When TiTaRe2Mo2 (space group Imm2) (under an applied pressure of 20 GPa) is calculated with PET-OMAD-S (machine-learned potential), the volume is 15 Å³/atom.
We ran r²SCAN on Na2AlNiO4 (space group P2/m) (under an applied pressure of 6 GPa) (remark: not the ground state) and found that its volume is 9 Å³/atom.
We ran PBEsol on Ga4PAsSb2 (space group I-42m) and found that its volume is 25 Å³/atom.
When BaSrMn4O8 (space group P-31m) is calculated with PET-OMat-S (machine-learned potential), the volume is 16 Å³/atom.
When monoclinic CBr4 (space group C2/c) (under an applied pressure of 6 GPa) is calculated with HSE06+D3(BJ), the volume is 22 Å³/atom. Experimentally, CBr4 (C2/c) at ambient pressure has a volume of 31.88 Å³/atom (diffraction).
We ran r²SCAN on LaRhNiSnSb (space group P4/nmm) and found that its volume is 21 Å³/atom.
We ran PET-OMAD-S (machine-learned potential) on LaAuGa6 (space group P4/mmm) (+3% (001) biaxial strain) and found that its volume is 20 Å³/atom.
We ran MACE-MPA-0 (machine-learned potential) on CdIn2GeAs4 (space group I-42m) and found that its volume is 28 Å³/atom.
When Ba2PbS3 (space group P-3m1) is calculated with HSE06, the volume is 31 Å³/atom.
When CuAuAgIn (space group F-43m) is calculated with MACE-MPA-0 (machine-learned potential), the volume is 17 Å³/atom.
When ordered Ta0.2Nb0.8Ru (space group P2/m) is calculated with PET-OMat-S (machine-learned potential), the volume is 16 Å³/atom.
We ran HSE06 on BaMoS4 (space group I41/a) and found that its volume is 29 Å³/atom.
We ran PBEsol on Hg3Zn3Se4Te2 (space group P3m1) and found that its volume is 27 Å³/atom.
When C2N2O6S2 (space group C2/c) (at 1.5 GPa) is calculated with HSE06+D3(BJ), the volume is 12 Å³/atom.
We ran rVV10 on XeF2 (space group I4/mmm) (+0.75% strain applied along the [001] axis) and found that its volume is 21 Å³/atom.
When HfN (space group P63/mmc) is calculated with r²SCAN+rVV10, the volume is 12 Å³/atom. In experiments on HfN (Fm-3m), the volume is 11.53 Å³/atom (diffraction).
We ran optB88-vdW on γ′-Pt3Al (-1% (111) biaxial strain) and found that its volume is 15 Å³/atom.
We ran PBEsol on KBaHgBi (space group F-43m) and found that its volume is 35 Å³/atom.
We ran PBEsol on WCoPt2 (space group I4/mmm) (spins ferromagnetic) and found that its volume is 14 Å³/atom.
When C32H22CuN8O4S4 (space group P1) is calculated with PET-OMat-S+D3(BJ) (machine-learned potential), the volume is 11 Å³/atom. Measurements on it find a volume of 11.68 Å³/atom (293 K, diffraction).
We ran EAM (force field) on CoPd3 (space group Cmmm) and found that its volume is 14 Å³/atom.
When Cd3HgS2Se2 (space group R3m) is calculated with Stillinger-Weber (force field), the volume is 26 Å³/atom.
When Mn3Ni2 (space group P4/mmm) is calculated with SevenNet-0 (machine-learned potential), the volume is 12 Å³/atom.
When YCo2NiGa4 (space group R-3m) (-0.5% strain applied along the [0001] axis) is calculated with HISS, the volume is 15 Å³/atom.